Simulation summary

When orthorhombic lithium iron(II) phosphate (space group Cmcm, #63) is calculated with r²SCAN+U (remark: without LO-TO splitting), the highest-frequency Γ mode without LO–TO splitting is 1100 cm⁻¹.
When triclinic V₂MoSiO₆ (space group P1, #1) is calculated with r²SCAN+U (remark: without LO-TO splitting), the highest-frequency Γ mode without LO–TO splitting is 747 cm⁻¹.
We ran r²SCAN+U+rVV10 on monoclinic MnSn₂F₆ (space group C2/c, #15) (remark: has imaginary modes; without LO-TO splitting) and found that its highest-frequency Γ mode without LO–TO splitting is 470 cm⁻¹.
When triclinic C₁₂H₂₀ (space group P1̄, #2) is calculated with r²SCAN+rVV10 (remark: without LO-TO splitting), the highest-frequency Γ mode without LO–TO splitting is 3114 cm⁻¹.
When alpha-calcium pentafluoroaluminate is calculated with DFT-r2SCAN (remark: without LO-TO splitting), the highest-frequency Γ mode without LO–TO splitting is 699 cm⁻¹.
We ran DFT-r2SCAN on thiospinel CuIr₂S₄ (remark: without LO-TO splitting) and found that its highest-frequency Γ mode without LO–TO splitting is 406 cm⁻¹. In the lab, it shows a highest zone-centre phonon of 403 cm⁻¹ (cubic spinel (metallic), single crystal, 300 K, micro-Raman).
When tetragonal BeZnGe₂As₄ (space group I4̄2m, #121) is calculated with DFT-r2SCAN (remark: without LO-TO splitting), the highest-frequency Γ mode without LO–TO splitting is 521 cm⁻¹.
When tetragonal In₂SnTe₄ (space group I4̄, #82) is calculated with r²SCAN+rVV10 (remark: without LO-TO splitting), the highest-frequency Γ mode without LO–TO splitting is 176 cm⁻¹.
We ran r²SCAN+rVV10 on MgTe (space group R-3m) (remark: without LO-TO splitting) and found that its highest-frequency Γ mode without LO–TO splitting is 258 cm⁻¹.
When hexagonal Ti₄GaC₃ (space group P6₃/mmc, #194) is calculated with DFT-r2SCAN (remark: without LO-TO splitting), the highest-frequency Γ mode without LO–TO splitting is 700 cm⁻¹.
We ran DFT-r2SCAN on HfCuSn (space group P63mc) (remark: without LO-TO splitting) and found that its highest-frequency Γ mode without LO–TO splitting is 208 cm⁻¹.
We ran DFT-r2SCAN on monoclinic Ca₅Ge₂N₆ (space group C2/c, #15) (remark: without LO-TO splitting) and found that its highest-frequency Γ mode without LO–TO splitting is 765 cm⁻¹.
We ran r²SCAN+rVV10 on hexagonal Rb₆MgS₄ (space group P6₃mc, #186) (remark: without LO-TO splitting) and found that its highest-frequency Γ mode without LO–TO splitting is 303 cm⁻¹.
When double perovskite yttrium nickel manganite is calculated with r²SCAN+U (remark: without LO-TO splitting), the highest-frequency Γ mode without LO–TO splitting is 645 cm⁻¹.
We ran DFT-r2SCAN on γ-tritin tetranitride (remark: without LO-TO splitting) and found that its highest-frequency Γ mode without LO–TO splitting is 740 cm⁻¹.
We ran DFT-r2SCAN on monoclinic Ba₂Sc₂(B₂O₅)(BO₃)₂ (space group C2/c, #15) (remark: without LO-TO splitting) and found that its highest-frequency Γ mode without LO–TO splitting is 1437 cm⁻¹.